Simulation summary

Compound  Symmetry  Case  Method  Remark  Result  experiment
PdNiGe2  Pmn2_1, No. 31  -  r2SCAN meta-GGA  -  density of states within about 0.2 eV of the Fermi level 0.245 states/eV per atom  -
MgTa2O6  Cmmm  -  DFT-LDA  -  theoretical band gap 2.4 eV  MgTa2O6 (P42/mnm): optical gap 4.28 eV (at an unstated temperature, from the absorption edge in transmission, on a single crystal)
Co2Ni3Si10  R-3m  +1.6% biaxial strain in the (0001) plane  DFT (PBEsol)  -  density of states within about 0.4 eV of the Fermi level 0.238 states/eV per atom; energy relative to the unstrained cell 6.564 meV/atom; mean in-plane stress, positive in tension 5.056 GPa  -
Zr3Hf3N8  Imm2  -  PET-MAD-S 1.6 (machine-learned potential)  -  shear modulus (Hill average) 102.3 GPa; Young's modulus (Hill average) 265.7 GPa  -
beta-Pb3P2O8  R-3m  +1% biaxial strain in the (11-20) plane  rev-vdW-DF2  -  mean electron effective mass 0.55 electron masses  -
w-BN  P63mc  -  DFT (PBEsol)  -  bulk modulus 386 GPa  bulk modulus 400 GPa (wurtzite, 300 K)
In2GaAlP4  P3m1  P3m1 order with 30% unlike pairs  PET-OMAD-S (machine-learned potential)  -  volume 23 Å³ per atom  -
PbSiP2  R3m, No. 160  -0.8% (0001) biaxial strain  optB88-vdW  -  energy relative to the unstrained cell 1.295 meV/atom; mean in-plane stress, positive in tension -0.973 GPa  -
GeSb2Se2Te2  -  two-dimensional crystal, uniaxially strained by +2.25% along a shortest lattice vector  LAK  doubtful: the k-points may have missed a band edge, or a crossing of bands  electron affinity 5.0 eV  -
LaYAl2O6  R32, No. 155  -  DFT (PBE)  -  volume 11 Å³ per atom  -
Ta2PSbS2  Cm  +0.75% shear strain between [010] and [100]  DFT (PBE)  -  mean distance to the nearest neighbour 2.516 Å; shortest distance from Sb to its first shell of neighbours 2.593 Å; longest distance from Sb to its first shell of neighbours 3.320 Å  -
Zr4Mo5Fe3  C2/m, No. 12  +2% uniaxial deformation along [010]  DFT (PBE)  -  volume 17 Å³ per atom  -